Experiment gives Ba2FeMoO6 (Fm-3m) a = 8.06 Å (double perovskite).
Task: estimate the r2SCAN meta-GGA result for double perovskite Ba2FeMoO6 (Fm-3m).
Answer: a-axis length 8.069 Å, ρ 6.604 g/cm^3 and mean distance to the closest neighbouring atom 2.147 Å

Q: What does PET-OMat-S (machine-learned potential) give for ordered ZnS0.8Se0.2 (R3m) (-0.5% strain applied along the [1-100] axis)?
A: The strain-induced change in total energy is 0.136 meV/atom and the axial stress under uniaxial loading (tensile positive) is -0.429 GPa.

Q: What does GGA-PBEsol give for Ge9C (Cm) (+3% biaxial strain in the (010) plane)?
A: The density of states N(E) averaged over approximately E_F ± 0.2 eV is 0.075 states/eV per atom and the ⟨σ_∥⟩ (tension positive) is 4.814 GPa.

Q: What does HSE06@PBE give for BC2N (Pmm2) (+1.5% strain applied along the [010] axis)?
A: The calculated smallest direct gap is 2.911 eV.

Task: estimate the GGA-PBEsol result for TaFeBa2O6 (Fm-3m).
Answer: ρ 7.666 g/cm^3, mean distance to the closest neighbouring atom 2.169 Å, a-axis length 8.074 Å and avg. NN distance at the Fe site (6 neighbors) 2.046 Å

In experiments on unstrained CaF2 (Fm-3m), the band gap is 12.0 eV.
Q: What does GW (G0W0 from PBE) give for CaF2 (Fm-3m) (+1.5% uniaxial strain along [110])?
A: The calculated E_g is 10.47 eV.

As measured, Sn3N4 (γ, spinel, Fd-3m) has a band gap of 1.55 eV.
Task: estimate the GGA-PBEsol result for Sn3N4 (I-43d).
Answer: calculated E_g 0.30 eV

Task: estimate the GGA-PBEsol result for Pt2CoMn (Pmmm) (-3.6% strain applied along the [100] axis).
Answer: a-axis length 2.603 Å, unit cell dimension b 3.727 Å, c-axis lattice parameter 5.387 Å, ρ 16.01 g/cm^3, mean distance to the closest neighbouring atom 2.603 Å and shortest Co–X distance (X in the first shell) 2.603 Å

Q: What does optB88-vdW give for SrH4O3 (Pmc21) (-0.8% biaxial strain in the (100) plane)?
A: The strain-induced change in total energy is 0.325 meV/atom and the ⟨σ_∥⟩ (tension positive) is -0.708 GPa.

Task: estimate the r2SCAN meta-GGA result for Zn3SSe2 (I-4m2).
Answer: volume per atom 21.5 Å³ per atom

Q: What does DFT-LDA give for ordered Zr1.5Ti1.5Hg (R32)?
A: The density of states N(E) averaged over approximately E_F ± 0.2 eV is 0.716 states/eV per atom.

Task: estimate the r2SCAN meta-GGA result for Nb2TaAsO10 (Pm).
Answer: volume per atom 13.3 Å³ per atom